{"compound": "AuAg2Sn4", "space_group": "C2/m", "method": "PBEsol+D3(BJ)", "calculated bandgap energy [eV]": 0.00}
{"compound": "CsSnBr3", "space_group": "P4/mbm, tetragonal", "method": "revM11", "median of the optical transition energies [eV]": 10.76}
{"compound": "Rh2Ga2Sn", "space_group": "P-3m1, trigonal", "method": "GGA-PBEsol", "bulk modulus K [GPa]": 137}
{"compound": "AlN", "space_group": "R3m", "method": "r2SCANh", "calculated bandgap energy [eV]": 5.18, "experimental value": "AlN (P63mc): band gap = 6.1 eV"}
{"compound": "Ga2AlAsN2", "space_group": "C2221, orthorhombic", "method": "PET-MAD-S 1.6 (machine-learned potential)", "remark": "without LO-TO splitting", "maximum zone-center phonon frequency (no LO-TO splitting) [cm⁻¹]": 634}
{"compound": "C2Cl4N3P", "space_group": "Cmcm", "method": "r2SCAN+D3(BJ)", "calculated bandgap energy [eV]": 3.97}
{"compound": "Y4IrNi3", "space_group": "I4/mmm, tetragonal", "method": "GGA-PBEsol", "near-Fermi-level density of states (DOS, window half-width ≈ 0.4 eV) [states/eV per atom]": 0.616, "G_VRH [GPa]": 39.94, "aggregate Young's modulus Y (VRH) [GPa]": 106.3, "C11 [GPa]": 159.5, "C12 [GPa]": 78.84, "C13 [GPa]": 76.86}
{"compound": "Ti4MoC2N3", "space_group": "R3m, rhombohedral", "method": "PET-OMat-S (machine-learned potential)", "bulk modulus K [GPa]": 265}
{"compound": "IrTi4Al5", "space_group": "P4/mmm, tetragonal", "method": "r2SCAN+SOC", "formation energy per atom [eV atom⁻¹]": -0.55}
{"compound": "β-BeO", "method": "GW (G0W0 from PBE)", "calculated bandgap energy [eV]": 9.96, "experimental value": "BeO (wurtzite, P63mc): band gap = 10.6 eV"}
{"compound": "CS2", "space_group": "P42/mnm, tetragonal", "system": "+0.75% (001) biaxial strain", "method": "r2SCAN+rVV10", "remark": "doubtful", "hole effective mass (harmonic mean over directions) [m_0]": 1.212}
{"compound": "rock-salt GaAs", "space_group": "Fm-3m", "method": "GGA-PBEsol", "near-Fermi-level density of states (DOS, window half-width ≈ 0.2 eV) [states/eV per atom]": 0.542, "Fermi velocity averaged over the Fermi surface [10⁵ m/s]": 9.549}